orthorhombic BaSr3Bi2O in Immm, no. 71 / GGA-PBEsol / calculated energy gap: 0.69 eV
Rh5Ir in P4/mmm / HSE06 hybrid DFT / calculated energy gap: 0.00 eV
La2Ni3Ge in P-6m2, +1% biaxial strain in the (0001) plane, other dimensions held / HISS+SOC / calculated energy gap: 0.00 eV
BiPO4 in Cmcm / HSE06 hybrid DFT / calculated energy gap: 5.15 eV; vs observed: BiPO4 (P21/c): band gap 3.92 eV (powder, diffuse reflectance)
tetragonal Sc3Si2 in P4/mbm, no. 127 / HSE06 hybrid DFT / calculated energy gap: 0.00 eV
rhombohedral Cu2MoBr6 in R-3, no. 148 / rVV10+SOC / calculated energy gap: 0.00 eV
trigonal Sn3S2Se4 in P-3m1, no. 164 / r2SCAN+D3(BJ) / calculated energy gap: 1.02 eV
K2PbSnSb2 in P3m1, on the lattice of K2PbSnAs2 / HSE12s / calculated energy gap: 0.75 eV
monoclinic La2C2SO in Cm, no. 8 / RS-DDH+SOC / calculated energy gap: 3.65 eV
MgCd3TeS2Se in Pm / r2SCANh+SOC / calculated energy gap: 1.84 eV
Sr2AlNbO6 in Fm-3m, +1% biaxial strain in the (110) plane, other dimensions held / HLE17 / calculated energy gap: 3.12 eV
monoclinic Ti2Zr4B3C in C2, no. 5 / r2SCAN+SOC / calculated energy gap: 0.00 eV
Cd2HgSnS4 in Pmm2 / PBEsol+D3(BJ)+U / calculated energy gap: 0.74 eV
rhombohedral ordered Sn0.375Si0.625 in R3m, no. 160, at 4 GPa / HSEsol / calculated energy gap: 0.61 eV
Sr2P2O7 in C2/m / AM05 / calculated energy gap: 5.03 eV
K2NiF4-type Ca2SiO4, uniaxially strained by +2.4% along [110] / B3PW91 / calculated energy gap: 6.44 eV